Compound; Space group; Case; Method; Remark; Calculated bandgap [eV]; experiment
Au2BrI; #38; under biaxial strain of +2% in the (010) plane; r2SCAN+rVV10; -; 0.0; -
Al5P4As; I-4; +1.2% uniaxial strain along [001]; HSE06@PBE; -; 2.2; -
Ba2Ge; #62; -; WC; -; 0.0; -
LuAl3O6; #146; -; DFT (PBE); doubtful; 4.9; -
CdS; P63mc; -; DFT (LDA); -; 1.2; CdS (phase not stated): band gap = 2.4 eV (bulk crystal)
AlSb; #216; under biaxial strain of +2% in the (001) plane; HSE06@PBE; -; 1.5; unstrained AlSb (sphalerite, F-43m): band gap = 1.58 eV (300 K, indirect)
Ru2MoSi6; #139; -; DFT (LDA); -; 0.0; -
wurtzite ZnS; #186; -; GW (G0W0@PBE); -; 3.2; band gap = 3.91 eV (2H, 2 K, gap at Gamma)
Ge2CO2; #119; under biaxial strain of -0.8% in the (001) plane; HSE06@PBE; -; 2.8; -
SiGe; #8; -; HSE06@PBE; -; 1.1; Si0.5Ge0.5 (alloy, amorphous): optical gap = 1.45 eV (film, hydrogenated a-Si,Ge:H, about 50 at.% Ge, glow discharge, Tauc plot)
Sc2GeSiO7; #8; under biaxial strain of -1.6% in the (001) plane; hybrid DFT (HSE06); -; 6.6; -
MnP-type IrSi; #62; at p = 5 GPa; DFT (r2SCAN); -; 0.0; -
Bi2Sb2Te3Se3; -; two-dimensional (2D) nanosheet, strained -1.6% along both in-plane axes; HSE06@PBE; -; 0.8; -
Zn3GeSSe2Te; #6; -; DFT (PBE); -; 0.7; -
Y2GeSiO7; #8; -; hybrid DFT (HSE06); -; 6.1; -
D019 MoRh3; #194; -; DFT (r2SCAN); -; 0.0; -
ZrV4C3; P63/mmc; at 5 GPa; rSCAN; -; 0.0; -
2H-SiC; -; -; AM05; -; 2.1; band gap = 3.2 eV (2H)
Ge3Si3N8; #9; under biaxial strain of +1% in the (100) plane; DFT (PBE); -; 3.0; -
AgNa4Cl5; #71; -; DFT (PBEsol); -; 2.6; -
LaTaO4; P-4m2; -; GW (G0W0@PBE); -; 3.2; -
inverse spinel MgGa2O4; #74; -1.6% [010] uniaxial strain; DFT (r2SCAN); -; 3.5; -
In4AlPSb4; #99; at p = 4 GPa; DFT (PBEsol); -; 0.0; -
TiMoSe2Te2; P-6m2; on the lattice of WMoSe2Te2; PBE+D3(BJ); -; 0.0; -
TiSnS4; #119; at p = 4.5 GPa; DFT (PBE); -; 0.3; -
Cd4SeTe3; #8; +2.4% biaxial strain parallel to (100), zero out-of-plane strain; HSE06@PBE; -; 1.1; -
MgZn3S4; Pmm2; -; DFT (r2SCAN); -; 2.8; Zn0.75Mg0.25S (alloy, P63mc): band gap = 3.95 eV (film, 300 K, optical transmission)
Nb4CP3; #47; at p = 5 GPa; DFT (PBEsol); -; 0.0; -
CdZnSe2; Pmc21; on the lattice of CdZnS2; DFT (PBE); -; 1.2; unstrained CdZnSe2 (alloy, F-43m): band gap = 2.1 eV (experimental value quoted from Adachi's 2009 compilation)
Sc3Al2InN6; #12; using the Sc3Al2GaN6 cell parameters; DFT (LDA); -; 0.6; -
CrS2; Fd-3m; spins alternating (001) planes; DFT (LDA); -; 0.0; -
SnGeN2; #46; under biaxial strain of +1% in the (001) plane; RPBE+D3; -; 0.8; -